{"compound": "K₂PtC₂ (potassium platinum carbide)", "space_group": "No. 164", "system": "+3% uniaxial strain along [11-20]", "method": "PBE", "cell volume per atom [Å3/atom]": 25.0}
{"compound": "B1 hafnium carbide", "system": "+1% uniaxial strain along [001]", "method": "TPSS", "cell volume per atom [Å3/atom]": 12.6}
{"compound": "hcp Pd", "space_group": "P63/mmc", "method": "PBE", "cell volume per atom [Å3/atom]": 15.4, "experimental value": "Pd (Fm-3m): volume = 14.71 Å³/atom (diffraction)"}
{"compound": "magnesium germanium nitride (MgGeN₂)", "space_group": "No. 14", "system": "+2% biaxial strain in the (010) plane", "method": "revTPSS", "cell volume per atom [Å3/atom]": 12.6}
{"compound": "FeCo₇ intermetallic", "space_group": "No. 123", "method": "MEAM (force field)", "cell volume per atom [Å3/atom]": 11.2}
{"compound": "dimanganese arsenide (Mn₂As)", "space_group": "No. 129", "method": "PBEsol", "cell volume per atom [Å3/atom]": 13.2, "experimental value": "volume = 14.86 Å³/atom (diffraction)"}
{"compound": "In2Ga2AlAs5", "space_group": "Cm", "system": "+0.5% uniaxial strain along [001]", "method": "PBEsol", "cell volume per atom [Å3/atom]": 24.9}
{"compound": "Sn₄Si₃C", "space_group": "No. 156", "method": "SevenNet-l3i5 (machine-learned potential)", "cell volume per atom [Å3/atom]": 25.0}
{"compound": "TiWCo₄ intermetallic", "space_group": "No. 216", "method": "PBEsol", "cell volume per atom [Å3/atom]": 11.6}
{"compound": "CuBiSeCl2", "space_group": "Cmcm", "method": "rev-vdW-DF2", "cell volume per atom [Å3/atom]": 23.0}
{"compound": "FePtNi intermetallic", "space_group": "No. 156", "system": "+1% biaxial strain in the (0001) plane", "method": "EAM (force field)", "cell volume per atom [Å3/atom]": 12.3}
{"compound": "delta-tungsten mononitride", "space_group": "No. 187", "method": "optB88-vdW", "cell volume per atom [Å3/atom]": 10.3, "experimental value": "volume = 10.23 Å³/atom (diffraction)"}
{"compound": "Ti₄Pt₃CoSi₈ (titanium platinum cobalt silicide)", "space_group": "No. 6", "method": "r2SCAN", "cell volume per atom [Å3/atom]": 15.1}
{"compound": "beta-quartz GeO2", "space_group": "P6222", "system": "at 4 GPa", "method": "MS2", "cell volume per atom [Å3/atom]": 16.2, "experimental value": "GeO2 (P42/mnm) at ambient pressure: volume = 9.23 Å³/atom (diffraction)"}
{"compound": "Ti₂VWSi₈ (titanium vanadium tungsten silicide)", "space_group": "No. 21", "system": "-1% biaxial strain in the (001) plane", "method": "PBE", "cell volume per atom [Å3/atom]": 13.5}
{"compound": "TiMoN₂ (titanium molybdenum nitride)", "space_group": "No. 156", "system": "-3% biaxial strain in the (10-10) plane", "method": "PET-MAD-S 1.6 (machine-learned potential)", "cell volume per atom [Å3/atom]": 9.6}